Simulation summary

## HfZrTa2N2 (space group Imma)
optB86b-vdW results
density of states N(E) averaged over approximately E_F ± 0.4 eV: 0.453 states/eV per atom

## cadmium cyanamide (space group R-3m), +1.5% (11-20) biaxial strain
HSE06 results
theoretical min. direct gap: 3.622 eV

## Y3Ru2Au (space group P4/mmm), uniaxial [100] strain of +3%
LDA results
volume: 19.7 A^3/atom

## CsLiTiF6 (space group P312)
SevenNet-0 (machine-learned potential) results
remark: without LO-TO splitting
highest optical phonon frequency at Γ: 580 cm^-1

## L12 MnNi3, uniaxial [110] strain of +2%
MEAM (force field) results
minimum optical phonon frequency ω_min at the Γ point (imaginary modes negative): 199.7 cm^-1

## LaRu2Si2B (space group P4/mmm)
PET-OMat-S (machine-learned potential) results
bulk modulus B_0: 156 GPa

## La2Sb (space group P4/nmm)
PBEsol results
volume: 31.7 A^3/atom
measured: La2Sb (I4/mmm): volume 32.32 Å³/atom (diffraction)

## InAlO3 (space group R3m)
PET-OMAD-S (machine-learned potential) results
minimum optical phonon frequency ω_min at the Γ point (imaginary modes negative): 180.9 cm^-1
direction-averaged lattice contribution to the thermal conductivity at room temperature: 26.80 W/mK
300 K lattice thermal conductivity (LTC) transverse to the c axis: 28.94 W/mK
lattice thermal conductivity κ_L along c at room temperature: 22.54 W/mK
κ_l,avg (300 K, no isotope scattering): 26.85 W/mK